Be2AlGaSi2N6 in P1
functional: r2SCAN meta-GGA
mean Ga–neighbor distance (4 nearest neighbors): 1.928 Å

tetragonal CuScY in I4mm, tetragonal
functional: DFT (PBEsol)
remark: without LO-TO splitting
highest Γ-point phonon frequency: 183 cm-1

InGa3Te3S in P3m1, neutral In-on-S antisite, 32-atom cell, from the pure elements
functional: rVV10
E$_{form}$: 2.5 eV

Fe4Ge in I4/m, (110) surface, 13.1 Å film
functional: HSE06 hybrid DFT
remark: doubtful: it includes the strain energy of another functional's geometry
surface energy γ: 2.4 J m⁻²

monoclinic GePt$_{3}$Si$_{3}$Ti in Pm, monoclinic, neutral Ge-on-Si antisite defect (next to 5 Pt, 2 Si and 1 Ti), 32-atom cell
functional: r2SCAN meta-GGA
electronic density of states near the Fermi level (within about 0.4 eV): 0.457 states/eV per atom

cubic AlNi$_{7}$ in Fm$\bar{3}$m, cubic, neutral B in an interstitial position, 32-atom cell, Al-rich
functional: PET-OMat-S (machine-learned potential)
remark: doubtful: the cell's symmetry or starting geometry may have kept it from a lower structure
E$_{form}$: 0.6 eV

monoclinic CoC$_{6}$N$_{6}$H$_{8}$O$_{2}$ in C2/m, monoclinic, neutral H vacancy (site 2 of 3), 46-atom cell
functional: HSEsol
remark: doubtful
computed largest energy gap near the Fermi level: 2.134 eV

trigonal Ag$_{2}$FrKTe$_{2}$ in P$\bar{3}$m1, trigonal
functional: HISS
computed largest energy gap near the Fermi level: 1.555 eV
computed ε(lowest unoccupied) − ε(highest occupied): 1.555 eV

monoclinic GaInSe$_{3}$ in Cc, monoclinic, (010) surface, 6.0 Å film
functional: HISS
remark: doubtful: it includes the strain energy of another functional's geometry
surface energy γ: 0.3 J m⁻²

tetragonal Pb$_{3}$S$_{4}$SeSn$_{2}$ in I4mm, tetragonal, (100) surface, 8.3 Å film
functional: r2SCAN meta-GGA
surface energy γ: 0.2 J m⁻²

orthorhombic ordered LaP$_{0.2}$As$_{0.8}$ in Immm, orthorhombic, (010) surface, 9.1 Å film
functional: HISS
computed smallest valence-to-conduction band gap at the same k-point: 0.350 eV

monoclinic Ga$_{2}$O$_{7}$V$_{2}$ in C2/m, monoclinic, (010) surface, 12.8 Å film
functional: HSE06 hybrid DFT
computed energy gap: 1.9 eV

monoclinic CsF$_{4}$Sb in C2, monoclinic
functional: DFT (PBEsol)
atomic volume: 22 Å³ per atom
observed: CsF4Sb (Pbam): volume = 20.03 Å³/atom (diffraction)

trigonal BiNa$_{3}$ in P$\bar{3}$c1, trigonal
functional: HSE06 hybrid DFT
remark: doubtful: it includes the strain energy of another functional's geometry
formation energy: -0.5 eV/atom
observed: BiNa3 (P63/mmc): formation enthalpy = -190.5 kJ/mol

monoclinic ordered ScZr$_{0.5}$Ti$_{1.5}$NbC$_{4}$ in C2/m, monoclinic
functional: PET-OMAD-S (machine-learned potential)
shear modulus (VRH average): 156.8 GPa
Hill Young's modulus E$_{H}$: 387.2 GPa
maximum zone-centre phonon frequency ω$_{max}$ of the modelled cell: 735.0 cm-1
mixing energy relative to ScZr$_{2}$NbC$_{4}$ and ScTi$_{2}$NbC$_{4}$ in the Imma structure: 25.32 meV/atom
Hill-averaged Poisson ratio: 0.234
polycrystalline longitudinal sound velocity: 8.908 km s⁻¹

orthorhombic Ag$_{2}$BiCa$_{2}$Sb in Pmc2$_{1}$, orthorhombic
functional: HSE06 hybrid DFT
computed energy gap: 0.3 eV